{"formula": "SrYAg2", "sg": "P4/mmm, no. 123", "case": "on the lattice of SrCaAg2", "xc": "HSE06 hybrid DFT", "computed energy band gap [eV]": 0.0}
{"formula": "LiLa2CuO2Se2", "sg": "P-4m2, no. 115", "xc": "HSE06 hybrid DFT", "computed energy band gap [eV]": 3.1}
{"formula": "GaAlN2", "sg": "R3m, no. 160", "xc": "GW (G₀W₀@r2SCAN)", "computed energy band gap [eV]": 4.4}
{"formula": "Ge2Si", "sg": "I41/amd", "case": "+1% biaxial strain in the (110) plane", "xc": "r2SCAN meta-GGA", "computed energy band gap [eV]": 0.6}
{"formula": "Ta2AlCo5", "sg": "C222, no. 21", "case": "+2.4% uniaxial strain along [100]", "xc": "PBEsol+SOC", "computed energy band gap [eV]": 0.0}
{"formula": "SnGeC", "sg": "P3m1, no. 156", "xc": "HSE06 hybrid DFT", "computed energy band gap [eV]": 0.0}
{"formula": "Ba2CaTe3", "sg": "P-3m1, no. 164", "xc": "DFT-LDA", "computed energy band gap [eV]": 1.4}
{"formula": "Mg4ZnSe5", "sg": "R3m", "xc": "HISS", "computed energy band gap [eV]": 3.4}
{"formula": "Li3Ti3Ir3SnSi2", "sg": "Imm2, no. 44", "xc": "HSE06 hybrid DFT", "computed energy band gap [eV]": 1.8}
{"formula": "SrCuCl4", "sg": "I4/mcm", "xc": "HSE06 hybrid DFT", "remark": "not the ground state", "computed energy band gap [eV]": 2.4}
{"formula": "KMg4SbBi2", "sg": "P4/mmm, no. 123", "xc": "PBEsol+D3(BJ)", "computed energy band gap [eV]": 0.4}
{"formula": "TiNiGe", "sg": "Pnma, no. 62", "case": "-0.75% biaxial strain in the (001) plane", "xc": "rev-vdW-DF2", "computed energy band gap [eV]": 0.0}
{"formula": "Sr2ScO3Cl", "sg": "P4/nmm, no. 129", "xc": "M06", "computed energy band gap [eV]": 6.2}
{"formula": "ScHf3Ti2", "sg": "Amm2, no. 38", "xc": "HSE06 hybrid DFT", "computed energy band gap [eV]": 0.0}
{"formula": "Bi2S2Te", "sg": "C2/m, no. 12", "case": "+1.5% uniaxial strain along [100], other dimensions held", "xc": "PBE0", "computed energy band gap [eV]": 2.2}
{"formula": "hexagonal CdTe", "xc": "HSE06 hybrid DFT", "computed energy band gap [eV]": 1.6, "experiment": "CdTe (P63mc): band gap 1.47 eV (film, UV-Vis absorption)"}